Computed values

formula  symmetry  case  method  V/N [Å³ per atom]  experimental value
Cu3Ti-type Cu3Sn  -  -  PBEsol  13.9  volume = 14.05 Å³/atom (diffraction)
WS2  P63/mmc  +1.6% biaxial strain in the (0001) plane  GFN1-xTB (tight binding)  17.5  unstrained WS2 (P63/mmc): volume = 17.68 Å³/atom (diffraction)
Co12NbTi3  No. 65  at 10 GPa  PBEsol  10.7  -
α-lithium aluminum oxide  -  +1.6% uniaxial strain along [1-100]  vdW-DF-C09  8.3  unstrained LiAlO2 (P41212): volume = 10.52 Å³/atom (diffraction)
Hg2SSe  No. 156  +1% uniaxial strain along [0001]  rev-vdW-DF2  28.7  -
Cu3Mg2Zn  No. 166  -  PBE  15.2  -
Bi4Nb3Ta  No. 25  at 6 GPa  MS2  21.4  -
Cd2S3Te2Zn3  No. 160  -1% biaxial strain in the (11-20) plane  PBEsol  24.5  -